Computed values

Co₂OsGe₄ (space group I4₁/a), (1 1 2) face, no spin by r2SCAN meta-GGA -> surface energy 1.6 J/m2
Lu₄Ir₇As₆ (space group Im3̄m) by r2SCAN meta-GGA -> net moment 0.0 μB/atom
Ge4S5 (space group C2/m) by r2SCAN+rVV10 -> plasma frequency along a 2.62 eV, plasma frequency along b 3.48 eV, plasma frequency along c 3.06 eV, highest plasma frequency of any direction 3.49 eV
Sc₃HgN (space group Pm3̄m) by r2SCAN meta-GGA -> net moment 0.0 μB/atom
ScAl₄ (space group Cmmm) by r2SCAN meta-GGA -> energy of formation -0.3 eV/atom
Na₃BaNiBi₅ (space group P4/nmm) by r2SCAN, from the optical spectrum -> plasma energy of the free electrons 6.00 eV
Li₆NbS₄I₃ (space group R3), temperature: 300 by Boltzmann equation in PET-MAD, on a structure that the potential relaxed and DFT didn't -> share of the lattice thermal conductivity that is tunnelling between modes at 300 K by the Boltzmann equation in a learned potential 7.76 %, share of the heat-carrying phonons' scattering that is by four-phonon collisions at 300 K by the Boltzmann equation in a learned potential 17.0 %, free path beyond which half of the heat is carried at 300 K by the Boltzmann equation in a learned potential 34.7 nm, lattice thermal conductivity along a at 300 K by the Boltzmann equation in a learned potential 1.71 W/(m K), lattice thermal conductivity along b at 300 K by the Boltzmann equation in a learned potential 1.71 W/(m K), lattice thermal conductivity along c at 300 K by the Boltzmann equation in a learned potential 1.63 W/(m K)
ThTl₃ (space group Pm3̄m) by isotropic Eliashberg theory in r2SCAN -> superconducting temperature by isotropic Eliashberg theory in r2SCAN 0.3 K; vs experiment: superconducting temperature 0.87 K
ZnBeTe2 (space group P-4m2) by r2SCAN meta-GGA -> bulk modulus 54 GPa
Na₂GdYSe₄ (space group R3̄m) by r2SCAN meta-GGA -> net moment 0.0 μB/atom
Ba₃Ta₂O₅N₂ (space group Cmc2₁), gap: own, wavelength: 589, thickness: 500 by r2SCAN with independent particles and r2SCANh's gap, at long wavelengths -> long-wave refractive index by independent particles 2.30, long-wave birefringence by independent particles 0.208
As₂Cl₅ (space group P1̄) by a fit to the RPA's screening (on r2SCAN's bands) -> inverse range of the screening 1.19 Å⁻¹
MgSnSbAs (space group I2₁2₁2₁), wavelength: 850, thickness: 1000, diameter: 20, bias: 1, gap: HSE06, bands: hse06 by AMSET (on HSE06's bands) -> mobility of electrons in the photodiode 2382.7 cm²/(V s), mobility of holes in the photodiode 209.1 cm²/(V s)
zirconium sesquioxide (Zr₂O₃) (space group Pmc2₁) by GGA-PBEsol -> theoretical band gap 0.2 eV
KPbO₃ (space group Pm3̄m) by r2SCAN+rVV10 -> shear modulus 41 GPa, Young's modulus 107 GPa
In₈Sn₂O₁₅ (space group C2/c), (2 0 1) face by r2SCAN meta-GGA -> surface energy 0.6 J/m2
KHg₂ (space group Imma) by r2SCAN meta-GGA -> resistivity at 300 K of a square wire 8 nm wide in r2SCAN 65.5 μΩ cm
Zr₄AsN₄Br₂ (space group R3̄m), gap: HSE06, wavelength: 248, period: 100, width: 30, height: 150 by r2SCAN+rVV10, with independent particles -> film's refractive index n at 248 nm 2.66, film's extinction coefficient k at 248 nm 1.74
YSiAsO₆ (space group P312), (101̄1) face by r2SCAN meta-GGA -> surface energy 1.2 J/m2
Cs3Rh2Cl9 (space group P63/mmc) by r2SCAN+rVV10 -> volume 28 Å³/atom
chi-WCo₃ by r2SCAN meta-GGA -> share of the positive part of the expansion at 300 K that modes with a negative Grüneisen parameter cancel, by r2SCAN 0.00 %, mean linear thermal expansion at 300 K in the full quasi-harmonic approximation by r2SCAN 9.1 10⁻⁶/K, thermal stress on silicon for each kelvin (from the expansion by r2SCAN) 2.88 MPa/K
Li₂IrSi₃ (space group P6₃/mmc) by Eliashberg theory (on r2SCAN's linear response, with PBEsol's spin-orbit correction) -> coherence length without defects in r2SCAN, with any correction for spin-orbit coupling 222 nm, product of λ and the phonons' mean square energy in r2SCAN, with any correction for spin-orbit coupling 492 meV², logarithmic mean energy of the phonons that couple in r2SCAN, with any correction for spin-orbit coupling 24.5 meV
PbLaBi₃Nb₂O₁₁Te (space group C2/m) by r2SCAN meta-GGA -> energy of formation -2.2 eV/atom
HfZrO₃S (space group P2₁/c), temperature: 300 by Boltzmann equation in r2SCAN -> mean lattice thermal conductivity in r2SCAN at 300 K 4.95 W/(m K), lattice thermal conductivity in its worst direction at 300 K by the Boltzmann equation in r2SCAN 3.06 W/(m K), ratio of the best direction's lattice thermal conductivity to the worst's at 300 K by the Boltzmann equation in r2SCAN 2.01, mean width of the phonons, as a share of their frequency, in r2SCAN at 300 K 2.0 %, share of the lattice thermal conductivity that is tunnelling between modes at 300 K by the Boltzmann equation in r2SCAN 11.09 %
mu-Ta₆Fe₇ by r2SCAN meta-GGA -> bulk modulus 194 GPa
V₂MoO₈ (space group Pmn2₁), no spin by r2SCAN+U -> volume 13 Å³/atom; vs experiment: V2MoO8 (Cmm2): volume 13.18 Å³/atom (diffraction)
platinum diselenide (PtSe₂) (space group Fd3̄m), temperature: 100 by r2SCAN meta-GGA -> lattice thermal conductivity along c at 100 K by the Boltzmann equation in r2SCAN 97.38 W/(m K)
Ru₄SnGe₃ (space group R3) by r2SCAN meta-GGA -> bulk modulus 178 GPa
Sr₃Hg₃Sb₄ (space group I4̄3d), temperature: 300 by r2SCAN meta-GGA -> lattice thermal conductivity in its best direction at 300 K by the Boltzmann equation in r2SCAN 0.43 W/(m K), mean lattice thermal conductivity with one isotope of each element at 300 K by the Boltzmann equation in r2SCAN 0.44 W/(m K), share of the heat-carrying phonons' scattering that is by four-phonon collisions at 300 K by the Boltzmann equation in r2SCAN 22.3 %, free path beyond which half of the heat is carried at 300 K by the Boltzmann equation in r2SCAN 14.7 nm, lattice thermal conductivity along a at 300 K by the Boltzmann equation in r2SCAN 0.43 W/(m K), lattice thermal conductivity along b at 300 K by the Boltzmann equation in r2SCAN 0.43 W/(m K)
BaPbHf₂Se₂S₄ (space group Pmn2₁) by HSEsol -> energy of formation -1.6 eV/atom
Ba4LaO5 (space group I4) by isotropic Eliashberg theory in r2SCAN -> superconducting temperature by isotropic Eliashberg theory 0.0 K
ScGaO₃ (space group P6₃/mmc) by HSE06 hybrid DFT -> energy of formation -2.8 eV/atom